DFT results

* In5Al2N7 in C2, ε_biax = -0.8% in the (001) plane: GGA-PBEsol lattice constant a 10.68 Å, lattice constant b 4.763 Å, lattice constant c 7.643 Å, density 6.267 g/cm³, mean distance to the nearest neighbour 2.003 Å, shortest distance from In to its first shell of neighbours 2.132 Å
* anatase-type tin dioxide, under an applied pressure of 9 GPa: PET-OMAD-S (machine-learned potential) volume 13 Å³/atom [observed: SnO2 (P42/mnm) at ambient pressure: volume = 11.92 Å³/atom (diffraction)]
* KGdGeS4 in P2_1: PBE+U lattice constant a 6.600 Å, lattice constant b 6.758 Å, lattice constant c 8.778 Å, β of the conventional cell 107.2 °
* ordered Zn0.5Cd0.5O in P4/mmm, under an applied pressure of 12 GPa: PET-OMat-S (machine-learned potential) volume 11 Å³/atom